Simulation summary

PET-OMat-S (machine-learned potential) run on LiAg₂TaSe₄ (No. 111) finished: arithmetic mean of the Voigt and Reuss shear moduli = 14.25 GPa, isotropic Young's modulus in the Voigt–Reuss–Hill (VRH) scheme = 33.29 GPa, stiffness matrix element C11 = 45.06 GPa, stiffness matrix element C12 = 6.47 GPa, stiffness matrix element C13 = 4.10 GPa, stiffness matrix element C33 = 33.06 GPa
DFT (LDA) run on In3Al3As4P2 (Cm) finished: hole conductivity effective mass (directional harmonic mean) = 0.174 m₀
r²SCAN+D3(BJ) run on sphalerite ZnSe finished: theoretical band gap = 1.80 eV [measured: band gap 2.7 eV (zincblende, 298 K)]
HSE12 run on Fr₃CuAg₂Bi₂ (No. 2), 33% unlike-species pairs, P1̄ ordering finished: theoretical band gap = 1.63 eV
DFT (r2SCAN) run on Al2Ir (I41/amd), on the lattice of Al2Cu finished: ⟨dNN⟩ = 2.564 Å, ⟨d⟩ from the Ir site to its 12 NNs = 2.637 Å
rSCAN run on Rb4BeAsP (R3m) finished: average electron effective mass = 0.30 m₀
LAK run on Ta₃V₃N₁₀ (No. 38), (001) biaxial strain, ε = +1% finished: V/N = 12.2 Å³/atom
DFT (r2SCAN) run on Mn (No. 194), pressure: 15 GPa finished: V/N = 10.0 Å³/atom [measured: Mn (I-43m) at ambient pressure: volume 12.21 Å³/atom (298 K, diffraction)]
DFT (LDA) run on Tl₂TeCl₄Br₂ (No. 139) finished: E_form = -1.03 eV per atom
rev-vdW-DF2 run on InBi (No. 187) (remark: doubtful: the k-mesh, or the interpolation on it, may be too coarse) finished: density of states N(E) averaged over approximately EF ± 0.2 eV = 0.542 states/eV per atom
DFT (r2SCAN) run on Pb2CdSn3S6 (C2/m) (remark: doubtful) finished: average electron effective mass = 0.18 m₀
DFT (PBEsol) run on FePt₈ (No. 139) finished: V/N = 14.7 Å³/atom
DFT (r2SCAN) run on Cu₃AgZn₂Si₂Te₈ (No. 5), (010) biaxial strain, ε = +1% finished: distance from Cu to its farthest first-shell neighbor = 2.584 Å, (010) out-of-plane strain = -1.167 %
OFR2 run on PbHgZnTe3 (I4mm) finished: density of states N(E) averaged over approximately EF ± 0.2 eV = 0.517 states/eV per atom
hybrid DFT (HSE06) run on InSc3STe5 (Cm) finished: theoretical band gap = 0.81 eV
SevenNet-0 (machine-learned potential) run on Hg₃Zn₃Se₅Te (No. 156) finished: stiffness matrix element C44 = 11.28 GPa, Poisson's ratio νH in the Hill approximation = 0.365, longitudinal wave velocity of the polycrystalline aggregate = 3.114 km s⁻¹, transverse acoustic velocity vT in polycrystalline form = 1.436 km s⁻¹, elastic Debye temperature θD = 158.3 K